Calculated properties

Compound  Symmetry  System  Functional  Remark  Result  expt.
Ba2Te2SeS  P1  -  optB88-vdW  -  energy of formation -1.4 eV/atom  -
zinc-blende AlAs  F-43m  -0.75% biaxial strain in the (110) plane  PBEsol  without LO-TO splitting  top optical phonon 360 cm-1  unstrained AlAs (zinc blende, F-43m): highest zone-centre phonon = 363 cm⁻¹ (Raman)
Cs2TiBr4Cl2  I4/mmm  -  optB88-vdW  doubtful  mean electron mass 1.96 m_e  -
AlIn3P2As2  R3m, #160  -  r2SCAN  -  energy of formation -0.4 eV/atom  -
calcium lanthanum vanadium oxide (CaLa2VO6)  R-3, #148  -  PBEsol+U  -  net moment 0.1 μB/atom  -
Hg3Cd3Se5Te  P3m1, #156  -  r2SCAN  -  volume 30 Å³/atom  -
potassium tantalum fluoride (KTaF6)  Fm-3m, #225  -  HSE06  -  calculated band gap 8.7 eV  -
Rb3KTe2  P-4m2  -  PBEsol+D3  -  mean electron mass 0.28 m_e  -